DFT results

Compound & Symmetry & Case & Functional & Result & experiment \\
\hline
rhombohedral Ag$_2$In & No. 160 & - & LDA & cell parameter a 3.017 Å; lattice parameter c 20.54 Å; density ρ 10.17 g/cm3; mean distance to the closest neighbouring atom 2.840 Å; minimum atomic pair distance r$_{min}$ 2.810 Å & - \\
monoclinic ordered Ga$_{0.5}$Al$_{0.5}$N & No. 8 & Ge substituting for Ga (site 1 of 3), 1 out of 9 & r2SCAN & cell parameter a 11.60 Å; lattice parameter b 3.153 Å; lattice parameter c 7.482 Å; average distance from the impurity site to the 4 nearest atoms 1.905 Å; relative change in mean atomic volume 1.093 % & - \\
orthorhombic TaVO$_5$ & No. 62 & Sn substituting for Ta, 1 out of 4 & PBEsol & cell parameter a 11.97 Å; lattice parameter b 5.576 Å; lattice parameter c 7.016 Å; average distance from the impurity site to the 6 nearest atoms 2.034 Å; relative change in mean atomic volume 1.261 % & - \\
tetragonal ordered Ga$_{0.2}$Al$_{0.8}$As & No. 82 & - & PBEsol & cell parameter a 8.978 Å; lattice parameter c 5.678 Å & - \\
hexagonal CdS & No. 186 & B substituting for Cd (site 1 of 4), dopant: B, 4.17% & PBE & cell parameter a 4.168 Å; lattice parameter c 27.05 Å; average distance from the impurity site to the 4 nearest atoms 1.999 Å; relative change in mean atomic volume -2.271 % & - \\
trigonal Ag$_7$In$_3$ & No. 156 & - & PBE+D3(BJ) & cell parameter a 2.996 Å; lattice parameter c 24.63 Å & - \\
rhombohedral ordered Ga$_{0.5}$Al$_{1.5}$O$_3$ & No. 146 & In substituting for Ga, 1 out of 4 & PBEsol & cell parameter a 4.868 Å; lattice parameter c 13.18 Å; average distance from the impurity site to the 6 nearest atoms 2.133 Å; relative change in mean atomic volume 1.920 % & - \\
monoclinic ZnSnO$_3$ & No. 12 & - & PBE & cell parameter a 13.04 Å; lattice parameter b 3.276 Å; lattice parameter c 6.175 Å; density ρ 6.026 g/cm3; mean distance to the closest neighbouring atom 1.988 Å; lattice parameter β (conventional cell) 104.2 ° & - \\
cubic ordered NiGa$_{0.5}$Al$_{0.5}$ & No. 225 & - & r2SCAN & cell parameter a 5.735 Å; density ρ 7.541 g/cm3; mean distance to the closest neighbouring atom 2.483 Å; minimum atomic pair distance r$_{min}$ 2.483 Å & - \\
cubic SrZrO$_3$ & No. 221 & - & PBE & cell parameter a 4.173 Å; density ρ 5.185 g/cm3; mean distance to the closest neighbouring atom 2.259 Å; mean Zr–neighbor distance (6 nearest neighbors) 2.086 Å & a = 4.154 Å (cubic perovskite), density = 5.48 g/cm³ (cubic perovskite, pycnometry) \\
VNbS4 & Pm & - & PBE+D3(BJ) & cell parameter a 5.588 Å; lattice parameter b 3.232 Å; lattice parameter c 6.098 Å; density ρ 4.310 g/cm3; mean distance to the closest neighbouring atom 2.382 Å; lattice parameter β (conventional cell) 107.8 ° & - \\
trigonal Ti$_3$Nb$_3$Al$_2$C$_4$ & No. 164 & - & PBE & cell parameter a 3.104 Å; lattice parameter c 18.92 Å & - \\
monoclinic TaNbAsP & No. 7 & Se substituting for P, dopant: Se, 25% & PBE & cell parameter a 4.844 Å; lattice parameter b 4.839 Å; lattice parameter c 6.293 Å; average distance from the impurity site to the 6 nearest atoms 2.651 Å; relative change in mean atomic volume 1.366 % & - \\
trigonal TaSi$_5$C$_6$ & No. 156 & P substituting for C (site 3 of 6), 1 out of 24 & PBE & cell parameter a 3.158 Å; lattice parameter c 15.85 Å; average distance from the impurity site to the 4 nearest atoms 2.169 Å; relative change in mean atomic volume 2.338 % & - \\
Heusler TiFe$_2$Sn & No. 225 & - & PBEsol & cell parameter a 5.959 Å & a = 6.062 Å (polycrystal, 95.68% dense, 295 K, powder X-ray diffraction) \\
MoPdS6Ti & Cm, monoclinic & - & r2SCAN+D3(BJ) & cell parameter a 11.64 Å; lattice parameter b 3.174 Å; lattice parameter c 9.747 Å & - \\